Compound & Space group & observed & Theory & Result \\
\hline
KLi$_2$PS$_4$ & I$\bar{4}$2m & - & r2SCAN & unsigned quadrupole coupling constant (QCC) of Li 0.133 MHz; maximum lithium nuclear quadrupole resonance (NQR) frequency 0.067 MHz; electric field gradient V$_{zz}$ at P 0.054 ×10²¹ V/m²; EFG asymmetry parameter η at the P site 0.00; electric field gradient V$_{zz}$ at S 19.6 ×10²¹ V/m²; EFG asymmetry parameter η at the S site 0.12 \\
FeRh4Zn2In & P4/mmm & - & r2SCAN & D(E$_F$) 0.35 per eV per atom \\
La$_8$Ge$_3$Sb$_3$ & C2 & - & r²SCAN+rVV10 & net magnetization 0.13 μB/atom \\
LaYRh2Ga2 & P-3m1 & - & r2SCAN & bandwidth of hyperbolic dispersion 0.00 eV; interband ε$_2$ averaged over 800–2500 nm 35 \\
BiIBr$_4$ & C2/c & - & r²SCAN+rVV10 & unsigned quadrupole coupling constant (QCC) of I 2853 MHz; maximum iodine nuclear quadrupole resonance (NQR) frequency 856 MHz \\
Sc$_3$Al & Pm$\bar{3}$m & - & r2SCAN & scandium 3d density of states at the Fermi energy per eV per scandium atom 0.86; aluminum 3p density of states at the Fermi energy per eV per aluminum atom 0.17 \\
TlPuCl$_5$ & C2/c & - & r²SCAN+rVV10 & magnetisation μ$_{0M}$ 0.23 T \\
SrTcF$_6$ & R$\bar{3}$ & - & r2SCAN & cell volume per atom 12.9 Å^3/atom \\
RbNa$_2$I$_3$ & Immm & - & HSE06 & theoretical E$_g$ 4.43 eV \\
SrMgAl & Pnma & - & r2SCAN & ⟨V$_{Bader}$⟩(Sr) 22.5 Å3; ⟨V$_{Bader}$⟩(Mg) 12.1 Å3; ⟨V$_{Bader}$⟩(Al) 52.0 Å3 \\
Sr$_2$Mg$_6$Ga$_3$ & P$\bar{6}$2m & - & r2SCAN & bandwidth of hyperbolic dispersion 0.00 eV; interband ε$_2$ averaged over 800–2500 nm 39 \\
K$_2$PbCeS$_4$ & P2/m & - & r²SCAN+rVV10 & ⟨V$_{Bader}$⟩(K) 21.3 Å3; ⟨V$_{Bader}$⟩(Pb) 24.7 Å3; ⟨V$_{Bader}$⟩(Ce) 19.0 Å3; ⟨V$_{Bader}$⟩(S) 33.3 Å3 \\
Fe4ZnN & C2/c & - & r2SCAN & electric field gradient V$_{zz}$ at Zn 1.69 ×10²¹ V/m²; EFG asymmetry parameter η at the Zn site 0.51; unsigned quadrupole coupling constant (QCC) of Zn 5.00 MHz; maximum zinc nuclear quadrupole resonance (NQR) frequency 1.43 MHz; electric field gradient V$_{zz}$ at N -1.33 ×10²¹ V/m²; EFG asymmetry parameter η at the N site 0.49 \\
Y$_2$CoF$_8$ & C2/m & - & r²SCAN+U & m$_h$ at 3° to [001] 26 mₑ \\
C$_2$H$_6$N$_2$O & P2$_1$/c & - & r²SCAN+rVV10 & first-neighbor distance r(H–N) 1.01 Å; first-neighbor distance r(C–H) 1.09 Å; first-neighbor distance r(C–O) 1.25 Å \\
CaSb$_2$ & Pnma & CaSb2 (P21/m): band gap = 0 eV (a metal, no gap) & HSE06 & theoretical band gap in the presence of spin-orbit coupling 0.00 eV \\